tetragonal Zr3NbAg2 in P4/mmm, with the lattice vectors of Zr3NbPd2 / HSE06 / calculated E_gap: 0.00 eV
monoclinic FeC2N2S2 in C2/m, +0.75% axial strain in the [100] direction / rVV10 (remark: not the ground state) / mean atomic volume: 16.6 A^3/atom; vs experimental value: unstrained FeC2N2S2 (C2/m): volume = 16.92 Å³/atom (10 K, diffraction)
NbP in Pnma / PBEsol / electron-phonon coupling parameter: 0.367 / electronic MFP λe (T = 300 K): 5.031 nm
cubic ordered AlSb0.75As0.25 in Pm-3m / r2SCAN / mean atomic volume: 22.2 A^3/atom
orthorhombic Li2AgAuTiS4 in I222 / PBEsol / static relative permittivity: 9.0
NiCu2 in Cmcm, on the lattice of TiCu2 / HSE06 / calculated E_gap: 0.00 eV
B2 CsI, at 2 GPa / LDA / arithmetic mean of the Voigt and Reuss shear moduli: 14.14 GPa / E_VRH: 36.07 GPa / C11: 40.24 GPa / C12: 20.06 GPa / C44: 17.73 GPa; vs experimental value: CsI (CsCl structure, Pm-3m) at ambient pressure: C11 = 24.5 GPa (single crystal, 298 K, adiabatic, ultrasonic); CsI (CsCl type, Pm-3m) at ambient pressure: shear modulus = 7.28 GPa (295 K, Hill average of measured single-crystal constants, ultrasonic pulse), C12 = 6.61 GPa (single crystal, 298 K, adiabatic), C44 = 6.29 GPa (single crystal, 298 K, adiabatic); CsI (cubic, Pm-3m) at ambient pressure: Young's modulus = 18 GPa (polycrystal, 293 K)
TaWNb in Amm2 / PBEsol / lowest Γ-point phonon frequency excluding acoustic modes (imaginary reported as negative): 114.7 cm-1 / electron-phonon coupling parameter: 0.580 / electronic MFP λe (T = 300 K): 6.658 nm
cubic AgZrRuRh in F-43m, with the lattice vectors of MgZrRuRh / LDA / mean density of states in a window of roughly ±0.2 eV centred on EF: 1.055 states/eV per atom / avg. Fermi velocity vF: 2.614 10⁵ m/s
Y2ScInN4 in Cmmm / PBEsol / electron effective mass: 0.25 m₀
rhombohedral Ba3Y4O9 in R3 / GW (G0W0 from r2SCAN) / calculated E_gap: 5.03 eV; vs experimental value: band gap = 5.59 eV (powder, diffuse reflectance)
tetragonal CaAg2InS4 in I-42m / HSE06 / bulk modulus B0: 54 GPa